Task: estimate the GGA-PBEsol result for Pd (Fm-3m).
Answer: lattice constant a 3.878 Å, density 12.12 g/cm³, mean distance to the nearest neighbour 2.742 Å and mean distance from Pd to its 12 nearest neighbours 2.742 Å
Experimentally, it has a = 3.88 Å and a density of 12.02 g/cm³ (at STP).

Task: estimate the GGA-PBEsol result for Hf3ZrN4 (P4/mmm).
Answer: lattice constant a 3.191 Å, lattice constant c 9.017 Å, density 12.35 g/cm³ and mean distance to the nearest neighbour 2.242 Å

Task: estimate the GGA-PBEsol result for zinc-blende InP (F-43m) (+2% biaxial strain in the (111) plane).
Answer: lattice constant a 5.935 Å, density 4.635 g/cm³, mean distance to the nearest neighbour 2.551 Å, shortest distance from P to its first shell of neighbours 2.551 Å, longest distance from P to its first shell of neighbours 2.577 Å and strain normal to the (111) plane -1.174 %
When unstrained InP (F-43m) is measured, the density is 4.79 g/cm³ (300 K). When unstrained InP (sphalerite, F-43m) is measured, a = 5.869 Å (298 K).

Q: What does GGA-PBEsol give for Nb$_{2}$CAs MAX phase?
A: The lattice constant a is 3.301 Å, the lattice constant c is 11.89 Å, the density is 8.071 g/cm³ and the mean distance to the nearest neighbour is 2.323 Å.
In experiments on it, a = 3.324 Å (powder, X-ray diffraction) and the density is 8.025 g/cm³ (theoretical density from lattice parameters).

Task: estimate the GGA-PBEsol result for CaNi$_{2}$Si$_{2}$ (I4/mmm).
Answer: lattice constant a 3.948 Å, lattice constant c 9.579 Å, density 4.752 g/cm³ and mean distance to the nearest neighbour 2.438 Å
When CaNi2Si2 (I4/mmm) is measured, a = 3.987, c = 9.672 Å (diffraction).

Q: What does GGA-PBEsol give for Li (Im-3m)?
A: The lattice constant a is 3.425 Å, the density is 0.574 g/cm³, the mean distance to the nearest neighbour is 2.966 Å and the mean distance from Li to its 8 nearest neighbours is 2.966 Å.
In the lab, it shows a = 3.49 Å (bcc) and a density of 0.534 g/cm³ (specific gravity).

Q: What does GGA-PBEsol give for cubic SrCl$_{2}$?
A: The lattice constant a is 6.914 Å, the density is 3.185 g/cm³, the mean distance to the nearest neighbour is 2.994 Å, the shortest distance from Cl to its first shell of neighbours is 2.994 Å and the longest distance from Cl to its first shell of neighbours is 2.994 Å.
When SrCl2 (Fm-3m) is measured, a = 6.99 Å (CaF2 type) and the density is 3.052 g/cm³ (fluorite, 300 K, X-ray).

Task: estimate the GGA-PBEsol result for rock-salt MgSe (Fm$\bar{3}$m).
Answer: lattice constant a 5.450 Å, density 4.239 g/cm³, mean distance to the nearest neighbour 2.725 Å, shortest distance from Se to its first shell of neighbours 2.725 Å and longest distance from Se to its first shell of neighbours 2.725 Å
In the lab, it shows a = 5.451 Å (NaCl type) and a density of 4.2 g/cm³ (rock salt).

Task: estimate the r²SCAN result for Al3BN2P2 (P-4m2) (+1.6% uniaxial strain along [001]).
Answer: lattice constant a 3.303 Å, lattice constant c 9.474 Å, density 2.919 g/cm³, mean distance to the nearest neighbour 1.959 Å, shortest distance from N to its first shell of neighbours 1.934 Å and longest distance from N to its first shell of neighbours 1.950 Å

Task: estimate the GGA-PBEsol result for LaScO$_{3}$ (P$\bar{6}$m2) (at a pressure of 6 GPa).
Answer: lattice constant a 5.828 Å, lattice constant c 2.964 Å, density 4.416 g/cm³, mean distance to the nearest neighbour 2.175 Å, shortest distance from La to its first shell of neighbours 2.360 Å and longest distance from La to its first shell of neighbours 2.360 Å
When LaScO3 (perovskite, Pnma) at ambient pressure is measured, the density is 5.786 g/cm³ (from unit-cell volume).

Q: What does GGA-PBEsol give for hexagonal ReB2 (P63/mmc) (-1% uniaxial strain along [0001])?
A: The lattice constant a is 2.896 Å, the lattice constant c is 7.375 Å, the density is 12.89 g/cm³, the mean distance to the nearest neighbour is 1.946 Å, the shortest distance from B to its first shell of neighbours is 1.819 Å and the longest distance from B to its first shell of neighbours is 1.819 Å.
As measured, unstrained ReB2 (P63/mmc) has a = 2.9, c = 7.476 Å (powder X-ray diffraction). As measured, unstrained ReB2 (hexagonal, P63/mmc) has a density of 12.68 g/cm³ (theoretical density).

Task: estimate the GGA-PBEsol result for CuAu-ordered GaAlAs$_{2}$.
Answer: lattice constant a 4.011 Å, lattice constant c 5.660 Å, density 4.496 g/cm³, mean distance to the nearest neighbour 2.454 Å, shortest distance from As to its first shell of neighbours 2.453 Å and longest distance from As to its first shell of neighbours 2.456 Å

Task: estimate the GGA-PBEsol result for AlB2-type HfB$_{2}$ (at a pressure of 5 GPa).
Answer: lattice constant a 3.110 Å, lattice constant c 3.421 Å, density 11.60 g/cm³, mean distance to the nearest neighbour 2.024 Å, shortest distance from Hf to its first shell of neighbours 2.480 Å and longest distance from Hf to its first shell of neighbours 2.480 Å
In the lab, HfB2 (AlB2 type, P6/mmm) at ambient pressure shows a density of 11.2 g/cm³ (X-ray density). In the lab, HfB2 (C32, P6/mmm) at ambient pressure shows a = 3.142, c = 3.475 Å (B-rich).

Q: What does GGA-PBEsol give for ScNi$_{2}$Ga (Fm$\bar{3}$m)?
A: The lattice constant a is 5.961 Å, the density is 7.278 g/cm³ and the mean distance to the nearest neighbour is 2.581 Å.
In experiments on it, a = 6.025 Å (diffraction).

Task: estimate the GGA-PBEsol result for Sc$_{2}$AlN$_{3}$ (P$\bar{3}$m1).
Answer: lattice constant a 3.076 Å, lattice constant c 7.475 Å, density 4.309 g/cm³ and mean distance to the nearest neighbour 2.153 Å

Task: estimate the GGA-PBEsol result for AlB2-type LuB$_{2}$.
Answer: lattice constant a 3.216 Å, lattice constant c 3.655 Å, density 9.971 g/cm³ and mean distance to the nearest neighbour 2.106 Å
Experimentally, it has a = 3.246, c = 3.704 Å (hexagonal) and a density of 9.76 g/cm³ (hexagonal).